MnPS3, sheet, +1.5% biaxial strain in its plane by HSEsol → computed band gap E_g 1.98 eV
WZ InAs by PBE+D3 → computed band gap E_g 0.00 eV; vs experiment: InAs (wurtzite, P63mc): band gap 0.48 eV (nanostructure, 10 K, polarized photocurrent spectroscopy)